With DFT-PBEsol, we obtain for Au₃Ag₂Sn (space group C2/m, monoclinic) (remark: doubtful) an average DOS within approximately ±0.2 eV of the Fermi level of 0.241 states/eV per atom.

Calculations on AsSb (space group R3m, rhombohedral) with PBE+D3+SOC (remark: doubtful) yield an average DOS within approximately ±0.2 eV of the Fermi level of 0.045 states/eV per atom.

When unstrained SiO2 (P6222) is measured, the volume is 13.23 Å³/atom (diffraction). With DFT-PBE, we obtain for beta-quartz silicon(IV) oxide (uniaxially strained by +0.5% along [11̄00]) a mean atomic volume of 14.0 Å3/atom.

With vdW-DF-cx, we obtain for SnGeO4 (space group Pmn21) (+2% biaxial strain in the (010) plane) a ΔE vs. the undeformed cell of 5.366 meV/atom and a direction-averaged in-plane stress σip (positive for tension) of 4.123 GPa.

Calculations on Mn3Se2 (space group P4mm) with DFT-PBE yield a total magnetic moment per atom of 1.15 Bohr magnetons per atom.

Calculations on NbMoS₄ (space group P6̄m2, hexagonal) (uniaxially strained by +0.5% along [112̄0]) with GFN1-xTB (tight binding) yield a calculated band gap Eg of 0.00 eV.

Calculations on ordered InSe₀.₇₅S₀.₂₅ (space group P6̄m2, hexagonal) with DFT (LDA) (remark: doubtful: it includes the strain energy of another functional's geometry) yield a formation energy from the elements of -0.50 eV per atom.

Calculations on ordered InAs₀.₂₅P₀.₇₅ (space group Cm, monoclinic) (Cm atomic arrangement with 46% mixed pairs) with DFT-PBE yield a mean atomic volume of 27.1 Å3/atom.

With rev-vdW-DF2, we obtain for TiMo₃S₄Se₄ (space group Pmm2, orthorhombic) a calculated band gap Eg of 0.00 eV.

With DFT-PBE, we obtain for YMnB₃C (space group Pbam, orthorhombic) a lattice parameter along the a axis of 5.765 Å, a length of lattice vector b of 10.97 Å and a unit-cell edge length c of 3.492 Å.

With rSCAN, we obtain for BaAu₂O₄ (space group I4₁/a, tetragonal) a me* of 1.91 m_0.

Calculations on Tl₃Br₂I (space group P6̄m2, hexagonal) (+1% uniaxial deformation along [0001], cell otherwise fixed) with DFT-PBE yield a calculated band gap Eg of 1.78 eV.